{"compound": "La3Sb", "space_group": "Pm-3m", "system": "neutral N interstitial, 32-atom cell, Sb-rich", "method": "HSE06", "remark": "doubtful: it includes the strain energy of another functional's geometry", "formation energy [eV]": -2.1}
{"compound": "Ca2Cr3O8", "space_group": "C2/m", "method": "HSE06", "density of states within about 0.4 eV of the Fermi level [states/eV per atom]": 0.001, "largest spin moment on one atom [μB]": 1.842}
{"compound": "orthorhombic perovskite CdSnO3", "system": "(0 0 1) surface, t_film = 11.0 Å", "method": "WC", "electron affinity [eV]": 6.0}
{"compound": "MgZn2N2", "space_group": "P-3m1", "system": "(11-20) surface, 8.3 Å film", "method": "HISS", "calculated band gap [eV]": 1.7}
{"compound": "Ti2FeAl3", "space_group": "P63/mmc", "system": "(10-10) surface, t_film = 4.4 Å", "method": "PBEsol+SOC", "density of states within about 0.2 eV of the Fermi level [states/eV per atom]": 0.906, "largest spin moment on one atom [μB]": 0.488, "largest orbital moment on one atom, in size [μB]": 0.016}
{"compound": "Sc4RhPd2Ag", "space_group": "R-3m", "method": "r2SCAN", "density of states within about 0.2 eV of the Fermi level [states/eV per atom]": 0.558}
{"compound": "Ti4Pd4Zn", "space_group": "I4/mmm", "system": "(0 0 1) surface, t_film = 7.6 Å", "method": "vdW-DF-cx", "remark": "doubtful: it includes the strain energy of another functional's geometry", "surface energy [J/m2]": 2.3}
{"compound": "ordered Sn0.25Si0.25Ge0.5", "space_group": "Pm", "system": "neutral antisite Ge on the Sn sublattice (Ge_Sn) (next to 3 Ge and 1 Sn), 32-atom supercell, referenced to the pure elements", "method": "r2SCAN", "formation energy [eV]": -0.1}
{"compound": "Y2PbTe4", "space_group": "P-1", "system": "neutral Te vacancy (4-fold site), 35-atom cell", "method": "r2SCAN", "remark": "doubtful: the moment doesn't fit the electron count, so bands are partly filled on this k-mesh", "net spin moment of the cell [μB]": 0.987, "largest spin moment on one atom [μB]": 0.102}
{"compound": "Sr2Nb2O7", "space_group": "C2/m", "system": "(1 1 0) surface, t_film = 11.2 Å", "method": "HSE06", "calculated smallest direct gap [eV]": 5.696, "experiment": "Sr2Nb2O7 (Cmc21): optical gap 3.87 eV (at an unstated temperature, by diffuse reflectance, on a powder)"}
{"compound": "Y2CuAl3", "space_group": "Cm", "system": "(0 1 0) surface, t_film = 11.1 Å", "method": "MACE-MPA-0 (machine-learned potential)", "surface energy [J/m2]": 1.2}
{"compound": "Ir2Ni", "space_group": "Immm", "method": "PBEsol", "volume [Å³/atom]": 13}
{"compound": "Cd5HgSeTe5", "space_group": "P3m1", "system": "Zn on the Hg site (Zn_Hg), substituted fraction x = 1/4", "method": "r²SCAN+D4", "remark": "doubtful: it includes the strain energy of another functional's geometry", "substitution energy [eV]": -0.7}
{"compound": "CaSc4Ni5", "space_group": "P4/mmm", "system": "(1 1 0) surface, t_film = 9.0 Å", "method": "r²SCAN+rVV10", "remark": "doubtful: it includes the strain energy of another functional's geometry", "surface energy [J/m2]": 1.5}
{"compound": "Sr2SnO4", "space_group": "Cmce", "system": "Ti on the Sr site (Ti_Sr), substituted fraction x = 1/8", "method": "SevenNet-l3i5 (machine-learned potential)", "substitution energy [eV]": 0.7}
{"compound": "Ag2Fe2Rh8AlGa3", "space_group": "I4/mmm", "method": "r2SCAN", "density of states within about 0.4 eV of the Fermi level [states/eV per atom]": 0.436, "spin polarisation near the Fermi level [%]": -20.54, "largest spin moment on one atom [μB]": 3.380}